Formula	Symmetry	System	Method	Remark	Result	experiment
TaMo3S6Se2	Imm2	+1% uniaxial strain along [100]	PBE+D3(BJ)	doubtful	D(E) averaged from about 0.4 eV below to about 0.4 eV above E$_{F}$ 0.238 states/eV per atom	-
SnGeSi	Pmm2, No. 25	+1.5% [001] uniaxial strain	PBEsol	-	D(E) averaged from about 0.4 eV below to about 0.4 eV above E$_{F}$ 0.117 states/eV per atom; strain energy E$_{s}$ 1.166 meV atom⁻¹; applied uniaxial stress (σ > 0 for tension) 0.933 GPa	-
In	Cmme	at 1 GPa	PBE	-	D(E) averaged from about 0.4 eV below to about 0.4 eV above E$_{F}$ 0.470 states/eV per atom; enthalpy relative to the Pm$\bar{3}$m phase -112.3 meV atom⁻¹	-
Hf$_{2}$ZrNbO$_{8}$	Pmm2, No. 25	+2.4% [001] uniaxial strain, lateral dimensions fixed	PBEsol	doubtful	D(E) averaged from about 0.4 eV below to about 0.4 eV above E$_{F}$ 0.260 states/eV per atom	-
CsCl-type MnZn	-	ε$_{biax}$ = -0.8% in the (001) plane	PBE	-	D(E) averaged from about 0.4 eV below to about 0.4 eV above E$_{F}$ 0.608 states/eV per atom; highest Γ-point phonon frequency of the simulation cell 240.1 cm⁻¹; maximum spin magnetic moment on a single atom 3.319 Bohr magnetons; strain energy E$_{s}$ -0.053 meV atom⁻¹; mean in-plane normal stress in the tension-positive convention 0.028 GPa	unstrained Mn0.50Zn0.50 (alloy, β1, CsCl type, Pm-3m): ordered moment 3.4 μB (for Mn, canted, total Mn moment, neutron diffraction)
Hf$_{2}$Al$_{3}$C$_{4}$	P6$_{3}$/mmc, No. 194	strained +5.4% in shear between [0001] and [1$\bar{1}$00]	r2SCAN	-	D(E) averaged from about 0.4 eV below to about 0.4 eV above E$_{F}$ 0.096 states/eV per atom; strain energy E$_{s}$ 19.21 meV atom⁻¹; σ$_{shear}$ 9.765 GPa	-
Co8GeSi7	Pm	-	PBEsol	-	D(E) averaged from about 0.4 eV below to about 0.4 eV above E$_{F}$ 0.601 states/eV per atom; maximum spin magnetic moment on a single atom 0.000 Bohr magnetons	-
Co$_{3}$NiSi$_{8}$	Pm$\bar{3}$m, No. 221	+2% [110] uniaxial strain, lateral dimensions fixed	r2SCAN	-	D(E) averaged from about 0.4 eV below to about 0.4 eV above E$_{F}$ 0.282 states/eV per atom; strain energy E$_{s}$ 4.461 meV atom⁻¹; applied uniaxial stress (σ > 0 for tension) 5.878 GPa	-
Sn4SSeTe6	Pm	cell parameters taken from Mo4SSeTe6	rev-vdW-DF2	-	D(E) averaged from about 0.4 eV below to about 0.4 eV above E$_{F}$ 0.535 states/eV per atom	-
FeP	Pnma	on the lattice of FeAs	PBEsol	-	D(E) averaged from about 0.4 eV below to about 0.4 eV above E$_{F}$ 0.581 states/eV per atom; maximum spin magnetic moment on a single atom 0.999 Bohr magnetons	unstrained FeP (MnP-type orthorhombic, helimagnetic, Pnma): ordered moment 0.37 μB (for Fe, neutron diffraction)
Fe$_{3}$Pt$_{4}$Ni$_{5}$	Pmmm, No. 47	+2.4% [001] uniaxial strain	LDA	-	D(E) averaged from about 0.4 eV below to about 0.4 eV above E$_{F}$ 1.007 states/eV per atom; spin polarisation in the vicinity of the Fermi level -47.55 %; maximum spin magnetic moment on a single atom 2.942 Bohr magnetons	-
RuGe$_{2}$	Cmce, No. 64	ε$_{biax}$ = +2% in the (001) plane	LDA	-	D(E) averaged from about 0.4 eV below to about 0.4 eV above E$_{F}$ 0.596 states/eV per atom	-
TaWN$_{2}$	Cm, No. 8	ε$_{biax}$ = -0.8% in the (001) plane	r2SCAN	-	D(E) averaged from about 0.4 eV below to about 0.4 eV above E$_{F}$ 0.363 states/eV per atom; strain energy E$_{s}$ 2.757 meV atom⁻¹; mean in-plane normal stress in the tension-positive convention -4.411 GPa	-
RuCu$_{3}$Al$_{8}$	C222, No. 21	+2% biaxial (010) strain at constant perpendicular cell length	LDA	-	D(E) averaged from about 0.4 eV below to about 0.4 eV above E$_{F}$ 0.416 states/eV per atom; mean in-plane normal stress in the tension-positive convention 4.707 GPa	-
Ni$_{4}$GeSi	Pmc2$_{1}$, No. 26	ε$_{biax}$ = -2.4% in the (100) plane	optB88-vdW	-	D(E) averaged from about 0.4 eV below to about 0.4 eV above E$_{F}$ 0.433 states/eV per atom	-
TiTaCo$_{2}$Si$_{2}$	Pmn2$_{1}$, No. 31	+1.5% [001] uniaxial strain, lateral dimensions fixed	PBEsol	-	D(E) averaged from about 0.4 eV below to about 0.4 eV above E$_{F}$ 0.658 states/eV per atom; strain energy E$_{s}$ 3.255 meV atom⁻¹; applied uniaxial stress (σ > 0 for tension) 5.480 GPa	-
Co$_{10}$NiCu	P3m1, No. 156	ε$_{biax}$ = +1.6% in the (0001) plane	PBE	doubtful	D(E) averaged from about 0.4 eV below to about 0.4 eV above E$_{F}$ 0.957 states/eV per atom; spin polarisation in the vicinity of the Fermi level -62.66 %; strain energy E$_{s}$ 6.753 meV atom⁻¹	-
TaWCrC	P$\bar{6}$m2, No. 187	-	PBE	-	D(E) averaged from about 0.4 eV below to about 0.4 eV above E$_{F}$ 0.751 states/eV per atom	-
AlBAs$_{2}$	Cm, No. 8	+1.5% biaxial (001) strain at constant perpendicular cell length	PBEsol	-	D(E) averaged from about 0.4 eV below to about 0.4 eV above E$_{F}$ 0.166 states/eV per atom; strain energy E$_{s}$ 3.480 meV atom⁻¹; mean in-plane normal stress in the tension-positive convention 1.885 GPa	-
Mn3PtO	P-4m2	on the lattice of Mn3PtN	r2SCAN	-	D(E) averaged from about 0.4 eV below to about 0.4 eV above E$_{F}$ 0.465 states/eV per atom; maximum spin magnetic moment on a single atom 3.855 Bohr magnetons	-
ZrTa$_{2}$C$_{3}$	C2/m, No. 12	C2/m ordered phase, 44% dissimilar pairs	PBEsol	-	D(E) averaged from about 0.4 eV below to about 0.4 eV above E$_{F}$ 0.288 states/eV per atom; energy measured from that of the C2/m ordering with an unlike-pair fraction of 50% -14.40 meV atom⁻¹	-
B$_{2}$NAs	P3m1, No. 156	pressure: 2 GPa	GFN1-xTB (tight binding)	-	D(E) averaged from about 0.4 eV below to about 0.4 eV above E$_{F}$ 0.194 states/eV per atom	-
Cr$_{3}$P	I$\bar{4}$2m, No. 121	ε$_{biax}$ = -3% in the (110) plane	r2SCAN	-	D(E) averaged from about 0.4 eV below to about 0.4 eV above E$_{F}$ 0.908 states/eV per atom	-
hexagonal Laves phase ScFe$_{2}$	-	spin-unpolarized	r2SCAN	-	D(E) averaged from about 0.4 eV below to about 0.4 eV above E$_{F}$ 1.422 states/eV per atom	-
Sc$_{8}$P$_{3}$I$_{3}$	C2/m, No. 12	-0.5% [001] uniaxial strain	vdW-DF2	-	D(E) averaged from about 0.4 eV below to about 0.4 eV above E$_{F}$ 0.842 states/eV per atom	-
TiTaWVC$_{2}$	Pm, No. 6	+2.25% [100] uniaxial strain	optB88-vdW	-	D(E) averaged from about 0.4 eV below to about 0.4 eV above E$_{F}$ 0.502 states/eV per atom	-
LuMnHg2	P4/mmm	-2% biaxial strain in the (100) plane	PBEsol	-	D(E) averaged from about 0.4 eV below to about 0.4 eV above E$_{F}$ 0.677 states/eV per atom; maximum spin magnetic moment on a single atom 3.732 Bohr magnetons; strain energy E$_{s}$ 5.041 meV atom⁻¹; mean in-plane normal stress in the tension-positive convention -1.744 GPa	-
Li7Sn2	Cmmm	+1% uniaxial strain along [010]	r2SCAN	-	D(E) averaged from about 0.4 eV below to about 0.4 eV above E$_{F}$ 0.143 states/eV per atom	-
Fe$_{3}$CoNi$_{8}$	P2/m, No. 10	+2.25% [001] uniaxial strain	r2SCAN	-	D(E) averaged from about 0.4 eV below to about 0.4 eV above E$_{F}$ 0.567 states/eV per atom; spin polarisation in the vicinity of the Fermi level -48.65 %; maximum spin magnetic moment on a single atom 3.204 Bohr magnetons	-
NiCu$_{7}$In$_{4}$	P$\bar{3}$m1, No. 164	pressure: 16 GPa	WC	-	D(E) averaged from about 0.4 eV below to about 0.4 eV above E$_{F}$ 0.245 states/eV per atom	-
La$_{2}$Ba$_{2}$CuO$_{6}$	I4/mmm, No. 139	fixed Tl$_{2}$Ba$_{2}$CuO$_{6}$ cell	r2SCAN	-	D(E) averaged from about 0.4 eV below to about 0.4 eV above E$_{F}$ 0.118 states/eV per atom	-
Co$_{3}$PtSi$_{8}$	C2/m, No. 12	fixed Co$_{3}$NiSi$_{8}$ cell	RPBE	-	D(E) averaged from about 0.4 eV below to about 0.4 eV above E$_{F}$ 0.254 states/eV per atom	-